First-principles data

MACE-MPA-0 (machine-learned potential) run on CdGeTeO6 in #149 (remark: without LO-TO splitting) finished: highest zone-center phonon = 675 cm⁻¹
HSE06 run on InAlPAs in Pmm2 finished: computed band gap = 1.83 eV
PBEsol run on ordered Ga0.25Al0.75N in #215, +1.5% biaxial strain in the (111) plane finished: volume = 11.0 Å³ per atom
LDA run on HfSSe in P3m1 finished: density of states within about 0.4 eV of the Fermi level = 0.298 states/eV per atom
PBEsol run on LiCa2AgBr6 in #146 finished: shear modulus (Hill average) = 8.77 GPa, Young's modulus (Hill average) = 23.89 GPa, elastic constant C11 = 39.40 GPa, elastic constant C12 = 22.87 GPa, elastic constant C13 = 23.57 GPa
HSE06 run on Sc3NiAu2 in #123 (remark: doubtful: it includes the strain energy of another functional's geometry) finished: formation energy = -0.71 eV per atom
PBEsol run on ordered RuCuZn1.5Cd0.5 in #69 (remark: without LO-TO splitting) finished: highest zone-center phonon = 289 cm⁻¹
r2SCAN run on MgZn2Cd4O7 in #44 finished: density = 5.995 g/cm³, mean distance to the nearest neighbour = 2.037 Å, lattice constant a = 3.383 Å, lattice constant b = 23.86 Å, lattice constant c = 4.917 Å, mean distance from Zn to its 4 nearest neighbours = 1.982 Å
SevenNet-0+D3(BJ) (machine-learned potential) run on ordered In0.75Ga0.25Se0.75S0.25 in #8 finished: shear modulus (Hill average) = 12.46 GPa, Young's modulus (Hill average) = 32.88 GPa, Poisson's ratio (Hill average) = 0.319
r²SCAN+rVV10 run on CaNi4GeP2 in #123 finished: density of states within about 0.2 eV of the Fermi level = 0.576 states/eV per atom
LAK run on ZrRu2Si2 in #139 finished: density of states within about 0.2 eV of the Fermi level = 0.326 states/eV per atom
SevenNet-l3i5 (machine-learned potential) run on LiGaSeS in #24 finished: lowest optical phonon at the zone centre (negative if imaginary) = 80.68 cm⁻¹
revTPSS run on tetragonal zircon BiVO4 in I41/amd, -0.8% biaxial strain in the (001) plane finished: volume = 14.3 Å³ per atom; vs expt.: unstrained BiVO4 (I41/amd): volume 14.63 Å³/atom (diffraction)
SevenNet-0 (machine-learned potential) run on Ba2ZnAgN in #123 finished: volume = 26.8 Å³ per atom
r²SCAN+rVV10 run on HgBeS2 in #8 finished: volume = 19.1 Å³ per atom
RPA@r²SCAN run on TaPtAl in #216 finished: formation energy = -0.69 eV per atom
HSE06 run on trigonal lithium hexafluorozirconate finished: computed smallest direct gap = 9.232 eV
PET-OMAD-S (machine-learned potential) run on Zr4CN3 in #65 (remark: without LO-TO splitting) finished: highest zone-center phonon = 604 cm⁻¹
HSE06 run on ordered In0.5Ga0.5VO4 in #12 (remark: doubtful: it includes the strain energy of another functional's geometry) finished: energy of mixing from InVO4 and GaVO4 in the Cmcm structure = -0.389 meV/atom
PBE0 run on zinc-blende MgSe in F-43m finished: computed smallest direct gap = 4.273 eV; vs expt.: band gap 4.0 eV (zincblende)
MACE-MPA-0 (machine-learned potential) run on TaW3 in #63 finished: volume = 16.5 Å³ per atom
r2SCAN run on fluorite-type LaH2 in Fm-3m, +3% biaxial strain in the (110) plane finished: density of states within about 0.2 eV of the Fermi level = 0.319 states/eV per atom, mean Fermi velocity = 5.157 10⁵ m/s, Drude plasma energy (mean over directions) = 3.848 eV, resistivity times mean free path, ρλ (mean over directions) = 17.88 10⁻¹⁶ Ω m², energy relative to the unstrained cell = 11.45 meV/atom, mean in-plane stress, positive in tension = 3.843 GPa; vs expt.: LaH2 (Fm-3m): plasma energy 3.88 eV (film, ellipsometry)
PBEsol run on Ge4S5O3 in #1 finished: shear modulus (Hill average) = 16.86 GPa, Young's modulus (Hill average) = 39.41 GPa, highest zone-centre vibration of the computed cell = 791.2 cm⁻¹, energy of mixing from GeO2 and GeS2 in the P41212 structure = 51.30 meV/atom, Poisson's ratio (Hill average) = 0.169, longitudinal speed of sound in a polycrystal = 3.538 km/s
HSE06 run on Mg2PtZn in P4/mmm finished: volume = 16.4 Å³ per atom
Stillinger-Weber (force field) run on ordered CdS0.25Se0.5Te0.25 in #160 finished: elastic constant C44 = 27.06 GPa, Poisson's ratio (Hill average) = 0.265, longitudinal speed of sound in a polycrystal = 3.977 km/s, transverse speed of sound in a polycrystal = 2.249 km/s, elastic Debye temperature = 244.1 K
HSE06 run on B2NP in P-4m2, +2.4% biaxial strain in the (110) plane, other dimensions held finished: computed smallest direct gap = 2.283 eV
PET-OMAD-S (machine-learned potential) run on Al3NPAs in P3m1 finished: lowest optical phonon at the zone centre (negative if imaginary) = 47.30 cm⁻¹
PBEsol run on rubidium hydrogen selenide in #2 (remark: doubtful) finished: lattice constant a = 4.626 Å, lattice constant b = 5.306 Å
HSE12 run on In3Ga3Sb2As2P2 in #8 finished: volume = 26.4 Å³ per atom
PET-MAD-S 1.6 (machine-learned potential) run on HfZn in #123 finished: formation energy = -0.24 eV per atom
r2SCAN run on chalcopyrite MgSnP2 finished: density = 3.411 g/cm³, mean distance to the nearest neighbour = 2.525 Å, lattice constant a = 5.893 Å, lattice constant c = 11.49 Å, mean distance from Sn to its 4 nearest neighbours = 2.519 Å
HSE06 run on SrLaAuSTe2 in #63 finished: computed band gap = 1.46 eV